{"compound": "BaSr2Hg4", "space_group": "Immm", "system": "-3% biaxial strain in the (001) plane", "method": "PET-OMat-S (machine-learned potential)", "energy relative to the unstrained structure [meV/atom]": 7.646, "average in-plane stress (tensile positive) [GPa]": -1.238}
{"compound": "NbSeS", "space_group": "P3̄m1", "system": "P3̄m1 configuration, 12% heteroatomic pairs", "method": "GFN1-xTB (tight binding)", "volume [Å³ per atom]": 16.1}
{"compound": "RuYPO", "space_group": "P4/nmm", "system": "-0.5% equibiaxial strain in (001)", "method": "DFT-HSE06", "electronic DOS in a window of about ±0.2 eV centered on the Fermi energy [states/eV per atom]": 0.195}
{"compound": "VN", "space_group": "I4₁md", "method": "DFT-r2SCAN", "volume [Å³ per atom]": 8.5, "experiment": "VN (Fm-3m): volume = 8.77 Å³/atom (diffraction)"}
{"compound": "Bi₂PtZnO₈", "space_group": "P2/m", "method": "DFT-PBEsol", "ρ [g cm⁻³]": 9.037, "average nearest-neighbor distance [Å]": 2.013, "cell length a [Å]": 4.698, "lattice parameter b [Å]": 6.693, "unit-cell parameter c [Å]": 4.712, "lattice angle β of the conventional cell [degrees]": 90.36}
{"compound": "Ni₂Mn", "space_group": "P2₁/m", "system": "under uniaxial strain of -1.5% in the [100] direction", "method": "HSE12s", "theoretical band gap [eV]": 0.00}
{"compound": "Ni₅Hf₄Y", "space_group": "P4/mmm", "method": "r2SCAN+rVV10", "electronic DOS in a window of about ±0.2 eV centered on the Fermi energy [states/eV per atom]": 0.762}
{"compound": "GdLa3O", "space_group": "P4/mmm", "method": "LDA (VWN)", "net magnetic moment μ [μB per atom]": 0.00}
{"compound": "In₃TeS₂", "space_group": "P3̄m1", "system": "at the lattice parameters of Bi₃TeS₂", "method": "HSE06+D3(BJ)", "electronic DOS in a window of about ±0.4 eV centered on the Fermi energy [states/eV per atom]": 0.262}
{"compound": "Gd₄Rb₃CsTe₈", "space_group": "R3̄m", "method": "DFT-r2SCAN", "harmonic average of the effective mass of holes over crystal directions [m₀]": 0.340, "VRH shear modulus G [GPa]": 17.21, "VRH-averaged elastic modulus E [GPa]": 43.05, "elastic tensor component C11 [GPa]": 53.78, "elastic tensor component C12 [GPa]": 14.92, "elastic tensor component C13 [GPa]": 18.07}
{"compound": "PtS₂Cl₆", "space_group": "P1̄", "method": "r2SCAN+D3(BJ)", "volume [Å³ per atom]": 24.8}
{"compound": "BiAlSe", "space_group": "Pnma", "method": "PET-OMat-S (machine-learned potential)", "VRH shear modulus G [GPa]": 13.80, "VRH-averaged elastic modulus E [GPa]": 32.96, "Poisson's ratio from the Hill-averaged bulk and shear moduli": 0.194, "longitudinal acoustic velocity (polycrystalline average) [km/s]": 2.500, "vt (polycrystal) [km/s]": 1.540, "Debye temperature derived from elastic moduli [K]": 162.9}
{"compound": "GeSe₂", "space_group": "I4̄2d", "method": "GW (G0W0 from HSE06)", "theoretical band gap [eV]": 3.30, "experiment": "GeSe2 (amorphous): optical gap = 2.18 eV (298 K, Tauc gap)"}
{"compound": "Hg₃S₂Se", "space_group": "P6₃mc", "method": "PET-OMat-S+D3(BJ) (machine-learned potential)", "heat of formation [eV atom⁻¹]": -0.17}
{"compound": "NiFe₂W", "space_group": "P4/mmm", "method": "PET-OMat-S (machine-learned potential)", "wavenumber of the lowest-lying optical phonon at the Brillouin zone centre (negative if imaginary) [1/cm]": 146.2}
{"compound": "BiSb5Te9", "space_group": "P3m1", "method": "rVV10", "VRH shear modulus G [GPa]": 20.51, "VRH-averaged elastic modulus E [GPa]": 51.48, "elastic tensor component C11 [GPa]": 70.28, "elastic tensor component C12 [GPa]": 19.41, "elastic tensor component C13 [GPa]": 24.50, "elastic tensor component C33 [GPa]": 43.73}
{"compound": "CF₄ phase II", "system": "+1% equibiaxial strain in (001)", "method": "HSE06+D3", "theoretical min. direct gap [eV]": 11.82, "energy relative to the unstrained structure [meV/atom]": -0.134, "average in-plane stress (tensile positive) [GPa]": 0.137}
{"compound": "MnCeOTe₂", "space_group": "C2/m", "method": "DFT-PBEsol", "average Ce-site bond length (3 nearest neighbors) [Å]": 2.325}
{"compound": "Ba2Lu2S5", "space_group": "Ima2", "method": "BLYP", "me* [m₀]": 0.41}
{"compound": "GeGa₄Se₇", "space_group": "P3̄m1", "method": "rev-vdW-DF2", "volume [Å³ per atom]": 22.0}
{"compound": "AlNi₂Mg₂", "space_group": "Immm", "system": "under +2.25% shear between [001] and [100]", "method": "BEEF-vdW", "electronic DOS in a window of about ±0.2 eV centered on the Fermi energy [states/eV per atom]": 0.456, "energy relative to the unstrained structure [meV/atom]": 0.992, "τ [GPa]": 0.917}
{"compound": "W₇Ta", "space_group": "Immm", "method": "LAK", "remark": "doubtful: it includes the strain energy of another functional's geometry", "heat of formation [eV atom⁻¹]": -0.04}
{"compound": "Sn₄SiCGe₄", "space_group": "P1", "system": "at 2 GPa", "method": "DFT-HSE06", "theoretical band gap [eV]": 0.65}
{"compound": "NiBaO₃", "space_group": "P6₃mc", "method": "DFT-PBEsol", "cell length a [Å]": 5.585, "unit-cell parameter c [Å]": 4.786, "ρ [g cm⁻³]": 6.269, "average nearest-neighbor distance [Å]": 2.056, "smallest first-neighbour distance of barium [Å]": 2.801, "distance from barium to the furthest atom in its first coordination sphere [Å]": 3.491, "experiment": "a = 5.631, c = 4.808 Å (diffraction)"}
{"compound": "RhRu₄", "space_group": "I4/m", "method": "DFT-PBEsol", "volume [Å³ per atom]": 13.4}
{"compound": "Al₈Ga₄PtCoLa₂", "space_group": "I4/mmm", "method": "r2SCAN+rVV10", "electronic DOS in a window of about ±0.4 eV centered on the Fermi energy [states/eV per atom]": 0.257}
{"compound": "Zn₃CdSe₂Te₂", "space_group": "R3m", "method": "DFT (LDA)", "electronic DOS in a window of about ±0.2 eV centered on the Fermi energy [states/eV per atom]": 0.334}
{"compound": "Te2SbAsCl2", "space_group": "Cm", "system": "on the lattice of Te2BiAsCl2", "method": "PBEsol+D3(BJ)", "theoretical min. direct gap [eV]": 0.672}
{"compound": "Bi₃SnGaZn", "space_group": "Imm2", "system": "at the lattice parameters of ZnGaSnSb₃", "method": "DFT-HSE06", "theoretical band gap [eV]": 0.00}
{"compound": "Ba₄SbTe₂Br", "space_group": "I4/mmm", "method": "DFT (LDA)", "theoretical band gap [eV]": 0.59}
{"compound": "PuSe₂", "space_group": "P4/nmm", "method": "DFT-PBEsol", "heat of formation [eV atom⁻¹]": -1.43}
{"compound": "Mg₄Se₂I₃Br", "space_group": "Cm", "method": "HISS", "theoretical band gap [eV]": 3.87}